DFT results

Task: estimate the r2SCAN meta-GGA result for SrAl2O4 (space group C2).
Answer: refractive index n for polarisation along θ = 32° from z, φ = 180° from x 1.649, refractive index for light polarized along the b axis 1.658 and refractive index n for polarisation along θ = 58° from z, φ = 0° from x 1.670
Experimentally, SrAl2O4 (P21) has a refractive index of 1.649 (at 589 nm, least principal value).

Q: What does r2SCAN meta-GGA give for YAl3N4 (space group Cm)?
A: The refractive index n for polarisation along θ = 66° from z, φ = 180° from x is 2.199, the refractive index for light polarized along the b axis is 2.248 and the refractive index n for polarisation along θ = 24° from z, φ = 0° from x is 2.273.

Task: estimate the r2SCAN and r2SCAN+rVV10 result for Mg2TeSe (space group I-42d).
Answer: ordinary refractive index 2.161 and refractive index for light polarized along the c axis 2.163

Task: estimate the r2SCAN meta-GGA result for ZnTeO4 (space group Pnc2).
Answer: refractive index for light polarized along the a axis 2.086, refractive index for light polarized along the b axis 2.140 and refractive index for light polarized along the c axis 2.151

Q: What does r2SCAN meta-GGA give for BeP2O6 (space group C2221)?
A: The refractive index for light polarized along the a axis is 1.527, the refractive index for light polarized along the b axis is 1.514 and the refractive index for light polarized along the c axis is 1.509.

Q: What does r2SCAN and r2SCAN+rVV10 give for Cd4SeS3 (space group Pmn21)?
A: The refractive index for light polarized along the a axis is 2.366, the refractive index for light polarized along the b axis is 2.367 and the refractive index for light polarized along the c axis is 2.385.
As measured, CdSe0.25S0.75 (alloy, P63mc) has a refractive index of 2.32 (film, transmission).

Task: estimate the r2SCAN meta-GGA result for Pb5ZrTi4O15 (space group Cmm2).
Answer: refractive index for light polarized along the a axis 2.457, refractive index for light polarized along the b axis 2.456 and refractive index for light polarized along the c axis 2.386
Measurements on PbZr0.2Ti0.8O3 (alloy, P4mm) find a refractive index of 2.607 (film, at 633 nm, prism coupling).

Q: What does r2SCAN meta-GGA give for BaAgPS4 (space group I-4)?
A: The ordinary refractive index is 2.213 and the refractive index for light polarized along the c axis is 2.000.

Q: What does r2SCAN meta-GGA give for TeO2 (space group Ima2)?
A: The refractive index for light polarized along the a axis is 2.273, the refractive index for light polarized along the b axis is 2.157 and the refractive index for light polarized along the c axis is 1.899.
When TeO2 (paratellurite, P41212) is measured, the refractive index is 2.3373 (at 1152 nm, along c, 298 K). When TeO2 (tetragonal, P41212) is measured, the refractive index is 2.2738 (at 589 nm, in the basal plane).

Q: What does r2SCAN meta-GGA give for CuPN2 (space group I-42d)?
A: The ordinary refractive index is 2.474 and the refractive index for light polarized along the c axis is 2.445.

Q: What does r2SCAN meta-GGA give for La4Bi2O9 (space group P1)?
A: The refractive index n for polarisation along θ = 37° from z, φ = 159° from x is 1.960, the refractive index n for polarisation along θ = 57° from z, φ = −51° from x is 2.019 and the refractive index n for polarisation along θ = 75° from z, φ = 48° from x is 2.077.

Task: estimate the r2SCAN meta-GGA result for La4Cu4O4SeS3 (space group P4mm).
Answer: ordinary refractive index 2.667 and refractive index for light polarized along the c axis 2.464